* B2 ZrCo [Pm-3m]: r2SCAN highest magnetic moment on any atom 1.50 Bohr magnetons, net magnetization 0.35 T, abs(P(E$_{F}$)) 56 %, FM stabilisation energy against the most favourable competing order 17 meV per magnetic atom
* spinel CoCr$_{2}$O$_{4}$ [Fd-3m]: r2SCAN highest magnetic moment on any atom 2.42 Bohr magnetons, net magnetization 0.49 T, FM stabilisation energy against the most favourable competing order -83 meV per magnetic atom [measured: saturation moment per atom = 0.0257 μB (spinel)]
* γ-Fe$_{2}$SiO$_{4}$ [Fd-3m]: HSE06 highest magnetic moment on any atom 3.50 Bohr magnetons, net magnetization 0.00 T, FM stabilisation energy against the most favourable competing order -6 meV per magnetic atom [measured: Fe2SiO4 (olivine, Pnma): ordered moment = 4.27 μB (for Fe, 40 K, neutron powder diffraction)]
* MoCoAs [Pnma]: r2SCAN highest magnetic moment on any atom 0.72 Bohr magnetons, net magnetization 0.02 T, abs(P(E$_{F}$)) 37 %
* tetragonal MnFe$_{7}$ [I4/mmm]: r2SCAN highest magnetic moment on any atom 3.46 Bohr magnetons, net magnetization 2.67 T, abs(P(E$_{F}$)) 61 %, FM stabilisation energy against the most favourable competing order 19 meV per magnetic atom
* tetragonal Fe$_{2}$Ni$_{5}$Al [I4/mmm]: r2SCAN highest magnetic moment on any atom 2.96 Bohr magnetons, net magnetization 1.05 T, abs(P(E$_{F}$)) 38 %, FM stabilisation energy against the most favourable competing order 11 meV per magnetic atom
* Fe2Co3Al [P-3m1]: PBEsol highest magnetic moment on any atom 2.73 Bohr magnetons, net magnetization 1.68 T, abs(P(E$_{F}$)) 4 %, FM stabilisation energy against the most favourable competing order 90 meV per magnetic atom
* triclinic NaMo$_{2}$(P$_{2}$O$_{7}$)$_{2}$ [P1]: r2SCAN+U (remark: the magnetic order is undecided) highest magnetic moment on any atom 1.75 Bohr magnetons, net magnetization 0.21 T, FM stabilisation energy against the most favourable competing order 0.0 meV per magnetic atom
* Magnéli phase V$_{7}$O$_{13}$: HSE06 highest magnetic moment on any atom 1.45 Bohr magnetons, net magnetization 0.52 T
* ZrV6P4 [P-6m2]: r2SCAN highest magnetic moment on any atom 0.89 Bohr magnetons, net magnetization 0.18 T, abs(P(E$_{F}$)) 27 %
* monoclinic EuSnI$_{4}$ [P2$_{1}$]: r2SCAN (remark: the magnetic order is undecided) highest magnetic moment on any atom 6.93 Bohr magnetons, net magnetization 0.32 T, FM stabilisation energy against the most favourable competing order 0.0 meV per magnetic atom
* CeRhGe [Pnma]: r2SCAN highest magnetic moment on any atom 0.79 Bohr magnetons, net magnetization 0.00 T, abs(P(E$_{F}$)) 0.00 %, FM stabilisation energy against the most favourable competing order -9 meV per magnetic atom
* ScCrF6 [Fm-3m]: r2SCAN (remark: the magnetic order is undecided) highest magnetic moment on any atom 2.39 Bohr magnetons, net magnetization 0.29 T
* orthorhombic HfMoO$_{4}$ [Cmmm]: r2SCAN0 (remark: the magnetic order is undecided) highest magnetic moment on any atom 1.12 Bohr magnetons, net magnetization 0.33 T, FM stabilisation energy against the most favourable competing order 0.0 meV per magnetic atom
* monoclinic Ti$_{3}$O(PO$_{4}$)$_{3}$ [P2$_{1}$/m]: r2SCAN+U highest magnetic moment on any atom 0.68 Bohr magnetons, net magnetization 0.00 T, FM stabilisation energy against the most favourable competing order -28 meV per magnetic atom
* tetragonal V$_{3}$Ru$_{4}$Si [P4/mmm]: r2SCAN highest magnetic moment on any atom 1.18 Bohr magnetons, net magnetization 0.27 T, abs(P(E$_{F}$)) 58 %, FM stabilisation energy against the most favourable competing order 19 meV per magnetic atom
* Cu3InO6 [Cmmm]: r2SCAN+U highest magnetic moment on any atom 0.94 Bohr magnetons, net magnetization 0.00 T, FM stabilisation energy against the most favourable competing order -26 meV per magnetic atom
* monoclinic NaFeTi$_{3}$O$_{8}$ [Cm]: r2SCAN+U highest magnetic moment on any atom 3.88 Bohr magnetons, net magnetization 0.00 T, FM stabilisation energy against the most favourable competing order -94 meV per magnetic atom
* monoclinic Y$_{2}$MnFeO$_{6}$ [P2$_{1}$/c]: r2SCAN highest magnetic moment on any atom 3.83 Bohr magnetons, net magnetization 0.41 T, FM stabilisation energy against the most favourable competing order -106 meV per magnetic atom
* monoclinic MnFe$_{3}$Al [P2$_{1}$/c]: r2SCAN highest magnetic moment on any atom 3.32 Bohr magnetons, net magnetization 2.01 T, abs(P(E$_{F}$)) 29 %, FM stabilisation energy against the most favourable competing order 70 meV per magnetic atom
* tetragonal LaYMn$_{4}$Si$_{4}$ [P4/mmm]: r2SCAN highest magnetic moment on any atom 3.40 Bohr magnetons, net magnetization 0.00 T, abs(P(E$_{F}$)) 0.00 %, FM stabilisation energy against the most favourable competing order -106 meV per magnetic atom
* CuV3O8 [P-1]: r2SCAN+U highest magnetic moment on any atom 0.76 Bohr magnetons, net magnetization 0.00 T, FM stabilisation energy against the most favourable competing order -16 meV per magnetic atom
* orthorhombic Fe$_{6}$GaAl$_{5}$ [Cmmm]: r2SCAN highest magnetic moment on any atom 2.49 Bohr magnetons, net magnetization 0.00 T, abs(P(E$_{F}$)) 0.00 %, FM stabilisation energy against the most favourable competing order -120.9 meV per magnetic atom
* B₂CuMn₂ [Cmmm]: r2SCAN highest magnetic moment on any atom 2.96 Bohr magnetons, net magnetization 0.00 T, abs(P(E$_{F}$)) 0.00 %, FM stabilisation energy against the most favourable competing order -90 meV per magnetic atom
* rhombohedral Y$_{3}$O [R-3c]: r2SCAN highest magnetic moment on any atom 0.15 Bohr magnetons, net magnetization 0.00 T, abs(P(E$_{F}$)) 0.00 %
* orthorhombic K$_{3}$CoCl$_{5}$ [Pnma]: r2SCAN+U+rVV10 highest magnetic moment on any atom 2.56 Bohr magnetons, net magnetization 0.00 T, FM stabilisation energy against the most favourable competing order -1 meV per magnetic atom
* TiV2O4 [C2/m]: r2SCAN+U highest magnetic moment on any atom 1.87 Bohr magnetons, net magnetization 0.00 T, abs(P(E$_{F}$)) 0.00 %, FM stabilisation energy against the most favourable competing order -128 meV per magnetic atom
* monoclinic LaMoO$_{4}$ [C2/c]: r2SCAN0 highest magnetic moment on any atom 0.46 Bohr magnetons, net magnetization 0.00 T, FM stabilisation energy against the most favourable competing order -3 meV per magnetic atom
* tetragonal La$_{5}$Ag$_{3}$ [I4/mcm]: r2SCAN highest magnetic moment on any atom 0.27 Bohr magnetons, net magnetization 0.12 T, abs(P(E$_{F}$)) 3 %, FM stabilisation energy against the most favourable competing order 10 meV per magnetic atom
* Li$_{6}$CoCl$_{8}$ Suzuki phase: r2SCAN highest magnetic moment on any atom 2.61 Bohr magnetons, net magnetization 0.00 T, FM stabilisation energy against the most favourable competing order -2 meV per magnetic atom
* MnAl2O4 spinel [Fd-3m]: SCAN highest magnetic moment on any atom 3.94 Bohr magnetons, net magnetization 0.00 T, FM stabilisation energy against the most favourable competing order -45 meV per magnetic atom [measured: ordered moment = 3.7 μB (spinel, for Mn, neutron diffraction)]
* LiMnFeO4 [Imma]: r2SCAN+U highest magnetic moment on any atom 3.98 Bohr magnetons, net magnetization 0.33 T, FM stabilisation energy against the most favourable competing order -34 meV per magnetic atom